Computed values

As measured, MnO (Fm-3m) has a volume of 10.98 Å³/atom (diffraction). HSE06 predicts that tetragonal manganese(II) oxide (MnO) (space group No. 119) has a V/N of 13 Å³/atom. GGA-PBE gives orthorhombic Cs$_{2}$PbTe$_{2}$ (space group No. 36) an E$_{form}$ of -0.8 eV per atom. When Cu2ZnSiS4 (Pmn21) is measured, the volume is 18.26 Å³/atom (296 K, diffraction). HSE06 gives stannite Cu2ZnSiS4 (space group I-42m) a V/N of 18 Å³/atom. HSEsol gives rhombohedral ordered Cs$_{0.8}$Rb$_{0.2}$Br (space group No. 166) a theoretical band-gap energy of 5.5 eV. r²SCAN predicts that double perovskite barium lutetium tantalate has a bulk modulus B of 157 GPa. r2SCAN+U gives triclinic LiNiFe$_{2}$F$_{7}$ (space group No. 2) an E$_{form}$ of -2.6 eV per atom. r2SCAN+U predicts that triclinic K$_{2}$Ti$_{2}$F$_{9}$ (space group No. 1) has an E$_{form}$ of -3.5 eV per atom. r²SCAN gives tetragonal Co$_{3}$Ni$_{2}$Be$_{4}$B (space group No. 123) a V/N of 8 Å³/atom. GGA-PBE predicts that La3CrAs5 (space group P63/mcm) has a V/N of 23 Å³/atom. vdW-DF3-opt2 predicts that WOSCl2 (space group Imm2) has a V/N of 23 Å³/atom. r²SCAN gives trigonal NiTeSe (space group No. 156) a theoretical band-gap energy of 0.0 eV. r2SCAN+rVV10 predicts that MgMnCrSe3 (space group Cm) has a maximum magnetic moment on an individual atom of 4.38 Bohr magnetons, a net magnetization of 0.00 T, an absolute value of the spin polarization at E$_{F}$ of 0.0 % and an E(lowest non-FM order) − E(FM) of -22 meV per magnetic atom. r2SCAN+U predicts that orthorhombic CoFe$_{5}$O$_{8}$ (space group No. 17) has a net spin moment of 0.5 μ_B/atom. r²SCAN predicts that SiB2P2 (space group R3m) (no spin) has a V/N of 13 Å³/atom. r²SCAN gives AgNbF6 (space group R-3) a net spin moment of 0.0 μ_B/atom. HSE06 gives tetragonal BaGa$_{2}$Te$_{4}$ (space group No. 125) a theoretical direct band gap of 1.15 eV. r2SCAN+U predicts that monoclinic MnFe(BO$_{3}$)(CO$_{3}$) (space group No. 13) has an E$_{form}$ of -2.0 eV per atom. a study of an altermagnet's splitting in HSE06 (with r2SCAN's k-mesh correction) gives NiAs-type manganese telluride (remark: from a coarse k-mesh) a HSE06-calculated average altermagnetic (AM) splitting of opposite-spin bands of 0.220 eV. r2SCAN+rVV10 predicts that orthorhombic ScTeCl (space group No. 59) has an E$_{form}$ of -1.9 eV per atom. r²SCAN predicts that hexagonal PuNiAl (space group No. 189) has a maximum magnetic moment on an individual atom of 4.67 Bohr magnetons, a net magnetization of 0.00 T, an absolute value of the spin polarization at E$_{F}$ of 0.0 % and an E(lowest non-FM order) − E(FM) of -81 meV per magnetic atom. r2SCAN+rVV10 predicts that monoclinic AgFeF$_{5}$ (space group No. 15) has a maximum magnetic moment on an individual atom of 3.87 Bohr magnetons, a net magnetization of 0.00 T and an E(lowest non-FM order) − E(FM) of -29 meV per magnetic atom. r²SCAN predicts that Mg2HfNi3 (space group P-3m1) has a V/N of 14 Å³/atom. r2SCAN+D4 gives monoclinic trichloroisocyanuric acid (C$_{3}$O$_{3}$N$_{3}$Cl$_{3}$) (space group No. 15) an E$_{form}$ of -0.3 eV per atom. r²SCAN predicts that tetragonal GdIr$_{4}$B$_{4}$ (space group No. 86) has an E$_{form}$ of -0.6 eV per atom. As measured, SmRuSi (P4/nmm) has a volume of 19.50 Å³/atom (diffraction). GGA-PBE gives tetragonal SmRuSi (space group No. 129) a V/N of 20 Å³/atom. r2SCAN+U predicts that TiOF2 (space group P6mm) has an E$_{form}$ of -3.4 eV per atom. r2SCAN+U gives tetragonal K$_{2}$MgCoF$_{6}$ (space group No. 123) a net spin moment of 0.0 μ_B/atom. r²SCAN gives SrCeSc2O6 (space group Pmc21) an E$_{form}$ of -3.6 eV per atom. HSE06 gives Ba2GdBiO6 (space group Fm-3m) a theoretical direct band gap of 3.87 eV. r²SCAN predicts that tetragonal Mn$_{2}$Fe$_{2}$Pt$_{4}$B (space group No. 123) has an E$_{form}$ of -0.4 eV per atom. HSE06 predicts that orthorhombic cesium cadmium triiodide (CsCdI$_{3}$) (space group No. 22) has a net spin moment of 0.0 μ_B/atom. r2SCAN+U, with Eu²⁺ and U = 5 eV predicts that orthorhombic KEu$_{2}$TaO$_{5}$ (space group No. 71) (U: 5, valence: 2) has an energy position of the topmost occupied 4f state from r²SCAN+U of 2.0 eV and a position of the lowest unoccupied 4f level (r2SCAN+U) of 12.7 eV.